First-principles data

Formula; Space group; Case; Theory; Remark; Result; experiment
InBSb₂; P-4m2, no. 115; -2% biaxial strain in the (001) plane; PET-OMAD-S (machine-learned potential); -; atomic volume 24.7 Å^3/atom; -
KMgBi; P4/nmm, no. 129; +0.75% shear strain between [100] and [001]; DFT-PBE; -; theoretical direct gap Eg,dir 0.459 eV; unstrained KMgBi (P4/nmm): band gap = 0.02 eV (single crystal, 5.2 K, scanning tunnelling spectroscopy)
B₇N₆As; I-4m2, no. 119; -; SevenNet-l3i5 (machine-learned potential); doubtful: it relaxed to a cell whose proportions differ from the given one's by over 8%; "arithmetic mean of the Voigt and Reuss shear moduli 148.2 GPa; E_VRH 380.9 GPa; elastic constant C11 610.9 GPa; elastic constant C12 120.1 GPa; elastic constant C13 208.2 GPa; elastic constant C33 395.3 GPa"; -
4H-SiC; P63mc; +4.5% biaxial strain in the (0001) plane; MACE-MPA-0 (machine-learned potential); -; "elastic strain energy 71.07 meV atom⁻¹; mean in-plane normal stress in the tension-positive convention 21.67 GPa"; -
V₃Mn; Cmmm, no. 65; -; PET-OMat-S (machine-learned potential); -; atomic volume 12.7 Å^3/atom; -
HgP₄; P2₁/c, no. 14; -; DFT (LDA); without LO-TO splitting; highest Γ-point phonon frequency 465 cm-1; -
ordered AlP₀.₅Sb₀.₅; P-4m2, no. 115; -; DFT-PBEsol; -; enthalpy of formation -0.28 eV per atom; -
PbSrFeBiO₆; F-43m, no. 216; at 9 GPa; DFT-PBEsol; not the ground state; net magnetic moment μ 0.29 μ_B/atom; -
BaLaFe2O6; Fm-3m; spins alternating (111) planes; DFT-PBEsol; -; net magnetic moment μ 0.00 μ_B/atom; -
Rb₂HgF₄; I4/mmm, no. 139; at 2 GPa; DFT-PBEsol; -; hole effective mass (harmonic mean over directions) 0.790 mₑ; -
ZnSnBi₂; R3m, no. 160; -; DFT-PBEsol; -; "electronic DOS in a window of about ±0.2 eV centered on the Fermi energy 0.158 states/eV per atom; Fermi velocity averaged over the Fermi surface 6.149 10⁵ m/s"; -
GaSb; -; -; DFT-PBE; -; "arithmetic mean of the Voigt and Reuss shear moduli 28.16 GPa; E_VRH 69.81 GPa; elastic constant C11 71.63 GPa; elastic constant C12 31.16 GPa; elastic constant C44 35.14 GPa; Poisson's ratio (Voigt–Reuss–Hill average) 0.239"; shear modulus = 34.2 GPa (isotropic average of measured elastic constants), Young's modulus = 76 GPa (sphalerite), C11 = 88.34 GPa (single crystal, 300 K), C12 = 40.33 GPa (cubic, single crystal, 298 K), C44 = 43.2 GPa (cubic), Poisson's ratio = 0.3 (sphalerite)
ordered Ge₀.₂Si₀.₈; C2/m, no. 12; -; GFN1-xTB (tight binding); -; atomic volume 22.4 Å^3/atom; -
ordered Si₀.₅Ge₀.₅; R3, no. 146; -; DFT-PBEsol; -; "a-axis length 6.775 Å; unit cell dimension c 19.39 Å; ρ_calc 3.905 g cm⁻³; average nearest-neighbor distance ⟨dNN⟩ 2.389 Å; minimum nearest-neighbour distance for Si 2.364 Å"; -
BiSbS₃; R3m, no. 160; -; HSE06@PBE; -; theoretical direct gap Eg,dir 0.814 eV; -
AsAlN₂; P3m1, no. 156; -; PET-OMat-S+D3(BJ) (machine-learned potential); -; lowest optical phonon frequency at Γ (imaginary shown as negative) 100.4 cm-1; -